Computed values

[r²SCAN, for the best-conducting or the mean polarisation] trigonal ThAl2C2 (space group P-3m1): energy of the first plasmon for the polarisation of highest conductivity or averaged over polarisations = 1.77 eV
[r²SCAN, with a core hole] PbAl3Te4 (space group P-3m1), element: Te: mean Te 3d5/2 BE (with core hole) = 573.48 eV, span of 3d5/2 XPS binding energies over all tellurium sites = 1.67 eV
[linear response in PBEsol] B2 ZrRu: electron-phonon coupling constant λ = 0.17
[r²SCAN+rVV10] SbIO6 (space group Pn-3): total magnetic moment per atom = 0.00 μB/atom
[DFT-PBE] rock-salt tin antimonide, wavelength: 633, thickness: 10: CIELAB yellow-blue coordinate b* = 0.00, CIELAB chroma = 0.00, solar absorptivity of a planar surface = 12 %, VLT of a 10 nm film = 18 %, hyperbolic window width ΔE = 0.00 eV
[r²SCAN+rVV10] trigonal MgTeCl6 (space group P-31c): total magnetic moment per atom = 0.00 μB/atom
[r²SCAN+rVV10] Ra2LaI4Br3 (space group P21) (remark: without LO-TO splitting): ω_max(Γ) = 142 cm⁻¹
[Boltzmann equation in PET-OMat (on a structure that the potential relaxed and DFT didn't)] tetragonal CeY2O4Cl2 (space group I4/mmm), temperature: 300: average κL at 300 K (MLIP, BTE) = 3.80 W/(m·K), lattice contribution to the thermal conductivity at 300 K, maximum over all directions (Boltzmann transport, machine-learnt potential) = 5.20 W/(m·K), lattice contribution to the thermal conductivity at 300 K, minimized over direction (Boltzmann equation, ML interatomic potential) = 1.00 W/(m·K), κL anisotropy (max/min) at 300 K from the phonon BTE with an ML potential = 5.19, MLIP-BTE average κ_lat at 300 K with no isotope scattering = 3.80 W/(m·K), phonon ⟨Γ/ω⟩ at 300 K (MLIP, BTE) = 3.3 %
[DFT (r2SCAN)] monoclinic CsSn(CO3)F (space group Cm): atomic volume = 18.8 A^3/atom
[r²SCAN, from the Fermi surface] orthorhombic BaTc4P2 (space group Cmmm): mean plasma frequency = 3.82 eV
[DFT (r2SCAN)] hexagonal LuAgPb (space group P63mc): atomic volume = 23.9 A^3/atom
[r²SCAN+rVV10] trigonal BaMg2Bi2 (space group P-3m1): atomic volume = 33.8 A^3/atom; vs measured: volume = 33.63 Å³/atom (diffraction)
[a calculation of effective masses (r²SCAN on LDA's structure, without spin-orbit coupling)] tetragonal CaGeN2 (space group I-42d): minimum eigenvalue of the hole effective-mass tensor = 0.48 m_e, mh* along the heaviest direction = 1.88 m_e, hole density-of-states effective mass = 1.14 m_e, energy separation between the highest and second-highest valence bands at the VBM k-point = 0.78 eV, smallest energy separation to the next band among states near the valence band maximum = 0.68 eV
[DFT (r2SCAN)] orthorhombic CaBrCl (calcium bromide chloride) (space group Pmn21): density ρ = 2.83 g/cm3, formation energy ΔEcp relative to the most competing phases = 7 meV atom⁻¹, E_coh per atom = 4.09 eV per atom
[DD-r²SCANH with spin-orbit coupling] monoclinic ordered PbBr0.5Cl1.5 (space group P21/m): DD-r2SCANH minimum direct gap minus fundamental gap = 0.09 eV
[DFT-PBEsol] LiIr(SO4)2 (space group C2/m): E_form = -1.33 eV per atom
[PBEsol, quasi-harmonic to first order] orthorhombic LuPO4 (lutetium phosphate) (space group Cmcm): orientationally averaged linear TEC α at T = 300 K (GGA-PBEsol) = 7.8 ppm/°C, average αL (PBEsol, 300–1000 K) = 9.0 ppm/°C, mode-averaged Grüneisen parameter at 300 K calculated with the PBEsol functional = 1.19, coefficient of linear thermal expansion parallel to the a axis at 300 K calculated with PBEsol = 8.4 ppm/°C, PBEsol linear thermal expansion coefficient along the b axis at 300 K = 13.4 ppm/°C, axial thermal expansivity in the c direction at 300 K from DFT-PBEsol = 1.6 ppm/°C; vs measured: LuPO4 (I41/amd): linear thermal expansion coefficient = 6 10⁻⁶/K (in the basal plane, 298 to 1273 K, high-temperature powder XRD); LuPO4 (zircon, I41/amd): linear thermal expansion coefficient = 6.44 10⁻⁶/K (298 to 1273 K, average over axes, high-temperature XRD), linear thermal expansion coefficient = 7.25 10⁻⁶/K (along c, 298 to 1273 K, high-temperature XRD)
[DD-r²SCANH] rhombohedral Sc2(CN2)3 (scandium carbodiimide) (space group R-3c): theoretical Eg = 5.54 eV
[r²SCAN+U] monoclinic Li2MoF4 (space group C2/m): density ρ = 3.05 g/cm3, formation energy ΔEcp relative to the most competing phases = 229 meV atom⁻¹
[a calculation of effective masses (r²SCAN on HSE06's structure, without spin-orbit coupling)] rhombohedral LiMgInTeO6 (space group R3): mean hole effective mass mh* = 6.86 m_e, electron DOS mass = 0.39 m_e, electron effective mass in the lightest direction = 0.36 m_e, heaviest principal electron mass = 0.42 m_e, interband spacing to the next-higher band at the electron band edge = 4.51 eV, hole density-of-states effective mass = 16.77 m_e
[optB86b-vdW] tetragonal ZnSiP2S8 (space group P-42m): E_form = -0.35 eV per atom
[DFT (r2SCAN)] rhombohedral perovskite potassium niobate: highest zone-centre vibrational wavenumber excluding the longitudinal-optical (LO) shift = 591 cm⁻¹, position of the strongest Raman peak between 120 and 400 cm⁻¹ = 230 cm⁻¹, Raman scattering efficiency of the strongest peak in the 120–400 cm⁻¹ range = 3407.8 10⁻⁹ per cm and steradian, total Raman scattering efficiency in the 120–400 cm⁻¹ range (excluding LO modes) = 6732.0 10⁻⁹ per cm and steradian, integrated intensity of the strongest Raman peak between 120 and 400 cm⁻¹ relative to the whole spectrum = 38 %; vs measured: highest zone-centre phonon = 600 cm⁻¹ (A1(TO) frequency)
[r²SCAN+rVV10] cubic Rb3TlCl4 (space group Im-3m): total magnetic moment per atom = 0.00 μB/atom
[r²SCAN, static, by perturbation theory] rhombohedral KBeB3O6 (space group R3): powder-averaged static SHG coefficient = 1.09 pm/V, static SHG d_max (parallel polarizations) = 1.57 pm/V